Computed values

- CuRhO2 [R-3m], at 6 GPa: DFT (PBEsol) atomic volume 10.3 Å³/atom; vs measured: CuRhO2 (R-3m) at ambient pressure: volume = 11.71 Å³/atom (diffraction)
- InN [P63/mmc]: PET-OMat-S (machine-learned potential) atomic volume 13.5 Å³/atom; vs measured: InN (P63mc): volume = 15.39 Å³/atom (diffraction)
- ordered ZrSi0.5Ge0.5 [Immm]: PET-OMAD-S (machine-learned potential) atomic volume 18.0 Å³/atom
- zinc-blende GaAs [F-43m]: PBE+D3 atomic volume 23.5 Å³/atom; vs measured: volume = 22.59 Å³/atom (diffraction)